Computed values

iridium platinum silicide IrPtSi₂ (Pmn2₁, no. 31), (100) facet, film thickness 7.1 Å
functional: vdW-DF-cx
E_vac − EF: 5.0 eV

iron palladium silicide FePdSi₂ (P2₁, no. 4), (001) facet, film thickness 14.0 Å
functional: r²SCAN
remark: doubtful
E_vac − EF: 4.7 eV

titanium cobalt silicide TiCoSi₄ (Amm2, no. 38), (010) facet, film thickness 5.2 Å
functional: LDA
remark: doubtful: the cell's symmetry or starting geometry may have kept it from a lower structure
E_vac − EF: 4.7 eV

titanium silicide TiSi₂, (010)-cut slab, ~10 Å thick, outermost Si replaced by Al
functional: GGA-PBEsol
E_vac − EF: 4.5 eV

CoCuSi2, (010) film, about 11 Å thick (on the ordered crystal's own axes), with Au for the outermost Cu
functional: r²SCAN
E_vac − EF: 4.2 eV

K, (111)-cut slab, ~12 Å thick, outermost K replaced by In
functional: GGA-PBE
E_vac − EF: 2.3 eV

sodium iron arsenide NaFeAs (P4/nmm, no. 129), (100) facet, film thickness 9.7 Å
functional: LDA
remark: doubtful
E_vac − EF: 3.6 eV
experiment: NaFeAs (P4/nmm): work function 2.45 eV (on the (001) face, by laser photoemission, on a cleaved crystal)

T′-CuLa₂O₄, (100) facet, film thickness 10.0 Å
functional: GGA-PBEsol
E_vac − EF: 4.2 eV